DFT results

SevenNet-0 (machine-learned potential) run on tiemannite (mercury(II) selenide), (110) slab, 13.1 Å film finished: surface energy = 0.08 J/m2
PBEsol run on AuCdSn8 in C222, (010) surface, 5.9 Å film finished: surface energy = 0.47 J/m2
LDA run on Al3NPAs in P3m1, (11-20) surface, 5.5 Å film (remark: doubtful: it includes the strain energy of another functional's geometry) finished: surface energy = 0.75 J/m2
revPBE run on (110)-oriented sphalerite-type cadmium(II) telluride surface, 11.6 Å film finished: ionization potential = 5.11 eV [measured: ionisation energy 5.8 eV ((110) face)]